r2SCAN gives hexagonal nickel nitride a volume of 9.6 Å³ per atom.

r2SCAN gives SrCaMnO4 [I4mm] a volume of 12.1 Å³ per atom.

r2SCAN gives rocksalt yttrium antimonide [Fm-3m, No. 225] a volume of 29.9 Å³ per atom. Measurements on it find a volume of 29.28 Å³/atom (diffraction).

r2SCAN+rVV10 predicts that Hf2In5 [P4/mbm] has a volume of 22.9 Å³ per atom.

r2SCAN+rVV10 gives Ba5In2O2 [C2/m, No. 12] a volume of 34.2 Å³ per atom.

PBEsol gives TiAg20Au15 [Pmm2, No. 25] a volume of 16.8 Å³ per atom.

r2SCAN+D4 predicts that Bi2AsS2 [P-1] has a volume of 27.8 Å³ per atom.

r2SCAN+rVV10 gives Au4Sn [C2/m, No. 12] a volume of 18.3 Å³ per atom.

r2SCAN+rVV10 predicts that Ti7Bi [I4/mmm, No. 139] has a volume of 18.1 Å³ per atom.

PBEsol gives Ta2NbC2 [R-3m] a volume of 12.6 Å³ per atom.

r2SCAN gives Sc3RhO6 [R-3, No. 148] a volume of 11.6 Å³ per atom.

r2SCAN+rVV10 predicts that TbAlGe2O7 [P21/c] has a volume of 11.6 Å³ per atom.

r2SCAN+rVV10 gives La2GaSb4 [P-4m2, No. 115] a volume of 29.0 Å³ per atom.

r2SCAN predicts that Sc3Ni2Al4 [P-6, No. 174] has a volume of 16.6 Å³ per atom.

r2SCAN+U predicts that α-ferrous sulfate [Cmcm, No. 63] has a volume of 11.6 Å³ per atom. In experiments on FeSO4 (Pnma), the volume is 11.81 Å³/atom (293 K, diffraction).

r2SCAN gives Ba7HfTa8O16N8 [Pmm2, No. 25] a volume of 14.0 Å³ per atom.

r2SCAN+rVV10 predicts that MgCdZn2S4 [I-42m] has a volume of 21.4 Å³ per atom.

r2SCAN+rVV10 predicts that cadmium diarsenide (CdAs2) [I4122, No. 98] has a volume of 24.9 Å³ per atom.

HSE06 predicts that antifluorite K2O [Fm-3m] has a volume of 21.8 Å³ per atom. When it is measured, the volume is 22.22 Å³/atom (diffraction).

r2SCAN predicts that CePtGe2 [Immm] has a volume of 20.3 Å³ per atom.

r2SCAN gives MgV4Ru5 [P4/mmm, No. 123] a volume of 13.7 Å³ per atom.

r2SCAN-L predicts that Ca6Pd5 [Immm, No. 71] has a volume of 23.8 Å³ per atom.

r2SCAN+U predicts that Ba16FeSc7Mo8O48 [Fmmm, No. 69] has a volume of 13.8 Å³ per atom.

r2SCAN+rVV10 gives HgCdSbBr [Pmma, No. 51] a volume of 34.2 Å³ per atom.